HSE06+D3(BJ) gives C₄H₄I₂ZnN₂ (Imma) (under 3 GPa pressure) a calculated Eg^dir of 2.378 eV and a hole effective mass mh* harmonically averaged over directions of 0.500 m₀.
rev-vdW-DF2 predicts that H₄Hg₂N₂BrCl (Pmm2) has an atomic volume of 16 A^3/atom.
HSE06+D3(BJ) gives C₄H₆N₄O₃S₂ (P-1) a calculated band gap of 4.4 eV.
In the lab, Mg2GeO4 (Fd-3m) shows a highest zone-centre phonon of 777 cm⁻¹ (powder, Raman). PBEsol gives Mg₂GeO₄ (I4/mmm) (remark: without LO-TO splitting) a highest-frequency Γ mode without LO–TO splitting of 786 1/cm.
PBEsol predicts that MgTiGa2 (P4/mmm) has an atomic volume of 16 A^3/atom.
rVV10 gives YFeC2 (P4/nmm) (on the lattice of LuFeC2) a total magnetic moment per atom of 0.2 μB/atom.
PET-OMat-S (machine-learned potential) predicts that hafnium nickel gallium nitride (Hf₄NiGaN₂) (P-6m2) (remark: without LO-TO splitting) has a highest-frequency Γ mode without LO–TO splitting of 494 1/cm.
r2SCAN gives Be2BO3H (R-3c) (+3% biaxial strain in the (0001) plane, other dimensions held) a hole effective mass mh* harmonically averaged over directions of 1.554 m₀, a strain energy per atom of 21.87 meV per atom and a mean in-plane stress σ∥ (positive = tensile) of 11.98 GPa.
SOGGA predicts that Ba2Ag2Zn4GaPb (C2) has an atomic volume of 23 A^3/atom.
r2SCAN+D3(BJ) gives FeSCl₇ (P1) a formation energy of -0.7 eV atom⁻¹.
HSE06 predicts that W₂Ru₅Ni intermetallic (Amm2) (+2% (001) biaxial strain, out-of-plane dimension fixed) (remark: doubtful: the average over energy may be far from the value at the Fermi level itself, and can even change the other way) has an electronic DOS in a window of about ±0.2 eV centered on the Fermi energy of 0.438 states/eV per atom.
HSE06 predicts that K₂SrPbSi₂O₇ (P3) (fixed K₂SrPbGe₂O₇ cell) has a calculated band gap of 4.6 eV.
r2SCAN gives V₃PdCu intermetallic (I4mm) (-1.5% (001) biaxial strain) a lattice constant a of 2.977 Å, a lattice parameter c of 14.76 Å, a volumetric mass density of 8.200 g cm⁻³, a mean nearest-neighbor separation of 2.552 Å, a shortest V–neighbor distance in the first coordination shell of 2.525 Å and a longest V bond length in the first coordination shell of 3.115 Å.
vdW-DF2 gives Gd₂CN₂O₂ (P-3m1) (+0.8% (0001) biaxial strain) a total magnetic moment per atom of 2.0 μB/atom.
r2SCAN-L predicts that PdCu2Al3 (P4/mmm) (+1.6% biaxial strain in the (001) plane, other dimensions held) has an electronic DOS in a window of about ±0.2 eV centered on the Fermi energy of 0.262 states/eV per atom, a strain energy per atom of 5.374 meV per atom and a mean in-plane stress σ∥ (positive = tensile) of 4.088 GPa.
PBEsol predicts that AlB2-type CrB₂ (-1.5% (0001) biaxial strain) has a lowest zone-centre optic mode frequency (negative when imaginary) of 425.4 1/cm.
TASK predicts that PrSCl (P4/nmm) (+1.2% shear strain between [110] and [001]) has a highest spin magnetic moment among all atomic sites of 1.881 μB.
PBEsol gives barium strontium indium arsenide (Ba₂SrIn₂As₄) (C2/m) (+2.4% (001) biaxial strain) an atomic volume of 30 A^3/atom.
WC gives ZnCd₅Se₃Te₃ (Pm) an atomic volume of 30 A^3/atom.
Stillinger-Weber (force field) gives Hg2Zn5Te7 (I-4m2) a lowest zone-centre optic mode frequency (negative when imaginary) of 25.90 1/cm.
Stillinger-Weber (force field) gives cadmium mercury telluride (Cd₅Hg₂Te₇) (R3m) an atomic volume of 34 A^3/atom.
LDA predicts that AgPdSn intermetallic (F-43m) has an atomic volume of 20 A^3/atom.
HSE06 predicts that zirconium osmium silicide (Zr₂OsSi₂) (C2/m) has a formation energy of -1.0 eV atom⁻¹.
rSCAN predicts that W₄IrRhAl₆ intermetallic (P-3m1) has an electronic DOS in a window of about ±0.4 eV centered on the Fermi energy of 0.390 states/eV per atom.
MS-B86bl predicts that PtNi₄In intermetallic (P-6m2) has an electronic DOS in a window of about ±0.2 eV centered on the Fermi energy of 1.218 states/eV per atom, a degree of spin polarisation around EF of -39.38 % and a highest spin magnetic moment among all atomic sites of 0.453 μB.
rev-vdW-DF2 predicts that CdSbO₂F (P2₁/m) (+2% [010] uniaxial strain) has a conduction-band effective mass of 1.39 m₀.
PBEsol gives Ti₂FeAuCo₂Al₂ (P-4m2) (+1.5% (001) biaxial strain) a lattice constant a of 4.070 Å, a lattice parameter c of 6.346 Å, a volumetric mass density of 8.219 g cm⁻³, a mean nearest-neighbor separation of 2.532 Å, a shortest Al–neighbor distance in the first coordination shell of 2.531 Å and a longest Al bond length in the first coordination shell of 2.926 Å.
rVV10 predicts that C₁₄H₂₂Cl₂Cu₂N₄O₂ (P-1) (under 4 GPa pressure) (remark: without LO-TO splitting) has a highest-frequency Γ mode without LO–TO splitting of 3218 1/cm.
PBEsol predicts that MgSc2SiSe6 (R-3) has an atomic volume of 22 A^3/atom.
r2SCAN+D3(BJ) predicts that CuN2 (R-3m) has an atomic volume of 9 A^3/atom.
PET-MAD-S 1.6 (machine-learned potential) gives SrAuBi intermetallic (I4₁md) a formation energy of -0.8 eV atom⁻¹.
r2SCAN predicts that MgPd₅Ag₂ intermetallic (I4/mmm) has an elastic tensor component C33 of 175.2 GPa, an elastic tensor component C44 of 69.85 GPa, a Poisson's ratio (Voigt–Reuss–Hill average) of 0.354, a longitudinal sound velocity vl (polycrystalline) of 4.436 km s⁻¹, a vt (polycrystal) of 2.106 km s⁻¹ and a Debye temperature from elastic constants of 282.4 K.